Computed values

Task: estimate the WC result for Fe$_{6}$NiPt in P4/mmm (1 + 1 superlattice).
Answer: net magnetization 2.10 Bohr magnetons per atom

Task: estimate the DFT (PBEsol) result for SrO2 in Cmcm.
Answer: theoretical band gap 2.50 eV

Q: What does PW91 give for Mg$_{2}$AuAgZn$_{2}$ in P$\bar{6}$m2?
A: The mean density of states in a window of roughly ±0.4 eV centred on E$_{F}$ is 0.279 states/eV per atom.

Q: What does revPBE give for Zr$_{3}$CN in R32?
A: The mean density of states in a window of roughly ±0.4 eV centred on E$_{F}$ is 0.610 states/eV per atom.

Task: estimate the PBE+D3(BJ) result for a two-dimensional crystal of CdSc$_{2}$Se$_{4}$ (two layers, parallel, Se over a deeper Se).
Answer: conduction band minimum below the vacuum level 4.14 eV

Task: estimate the r2SCAN meta-GGA result for HfZrTi2Si4 in P-1 (2 + 2 superlattice).
Answer: formation energy -0.83 eV atom⁻¹

Q: What does DFT (PBE) give for Zr$_{2}$PdPtSi$_{4}$ in Pm (1 + 1 superlattice)?
A: The mean density of states in a window of roughly ±0.4 eV centred on E$_{F}$ is 0.325 states/eV per atom.

Q: What does DFT-LDA give for wurtzite GaP in P63mc?
A: The atomic volume is 20.1 Å3/atom.
Experiment gives GaP (F-43m) a volume of 20.24 Å³/atom (diffraction).

Task: estimate the HSE06 hybrid DFT result for a sheet of MoS2 (two layers, parallel, S over a hollow) (remark: doubtful).
Answer: conduction band minimum below the vacuum level 4.01 eV

Q: What does DFT (PBEsol) give for CdHgZn2S4 in P3m1 (2 + 2 superlattice)?
A: The crystallographic density D$_{x}$ is 5.391 g/cm3, the average nearest-neighbor distance is 2.375 angstrom, the unit cell dimension a is 3.940 angstrom, the lattice constant c is 26.21 angstrom, the avg. distance from Cd to its 4 NNs is 2.488 angstrom and the avg. distance from Hg to its 4 NNs is 2.516 angstrom.

Q: What does DFT-LDA give for PdNiGe$_{2}$ in Pmn2$_{1}$?
A: The formation energy is -0.35 eV atom⁻¹.

Q: What does DFT-LDA give for a two-dimensional crystal of Pt$_{3}$Se$_{4}$Te$_{2}$ (remark: doubtful)?
A: The work function Φ is 5.52 eV.